Simulation summary

Ta₂CSi (space group #166)
functional: PBEsol
ΔHf: -0.44 eV/atom

SrAl2PbO6 (space group P4/mmm), at 16 GPa
functional: PBEsol
atomic volume: 9.9 A^3/atom

Mn₅FeSn₂ (space group #38)
functional: PBE
longest Fe–neighbour distance in the first coordination sphere: 2.998 angstrom

HfVN₂ (space group #123)
functional: PBE
remark: not the ground state
minimum optical phonon frequency ω_min at the Γ point (imaginary modes negative): 140.3 1/cm

MgZnSi₂O₆ (space group #8)
functional: MACE-MPA-0 (machine-learned potential)
minimum optical phonon frequency ω_min at the Γ point (imaginary modes negative): -43.93 1/cm

wurtzite BP (space group #186), at 5 GPa
functional: LDA
minimum optical phonon frequency ω_min at the Γ point (imaginary modes negative): 210.8 1/cm
ε∞ (isotropic average): 9.153
observed: BP (zincblende, F-43m) at ambient pressure: electronic permittivity 8.6

AlP (space group #216), same cell size and shape as AlAs
functional: PET-MAD-S 1.6 (machine-learned potential)
bulk elastic modulus: 53 GPa
observed: unstrained AlP (F-43m): bulk modulus 95 GPa

MoReS₃Se, 2D slab
functional: PBEsol
unit-cell edge length a: 3.110 angstrom
length of lattice vector b: 5.530 angstrom
mean nearest-neighbor separation: 2.399 angstrom
thickness between the outermost atoms: 3.308 angstrom
shortest Se–X distance (X in the first shell): 2.531 angstrom
longest Se–neighbour distance in the first coordination sphere: 2.568 angstrom

Al2PAs (space group P-4m2), -1% uniaxial strain along [110]
functional: HSE06@PBE
computed minimum vertical band gap: 2.103 eV

BaSrTi₂O₆ (space group #25)
functional: PBEsol
atomic volume: 12.2 A^3/atom

CoAu2Cu3 (space group P2/m)
functional: PBE
magnetization M: 0.27 μ_B/atom

ordered Si₀.₅Sn₀.₅ (space group #186)
functional: r²SCAN
Debye temperature (elastic): 337.3 K

Cs₂CdPbBr₆ (space group #123), biaxial ε∥ = +3%, (100) plane
functional: LDA
atomic volume: 36.9 A^3/atom

GaP, +1.5% shear deformation between [110] and [001]
functional: LDA
remark: doubtful
conduction-band effective mass: 0.32 m₀
observed: GaP (F-43m): electron mass 0.25 m_e (n-type, cyclotron mass, B along [100], pulsed-field cyclotron resonance)

Fe₄P (space group #221)
functional: PBEsol
ΔHf: 0.46 eV/atom

wurtzite InP (space group P63mc)
functional: PBE
atomic volume: 26.4 A^3/atom
observed: InP (F-43m): volume 25.41 Å³/atom (diffraction)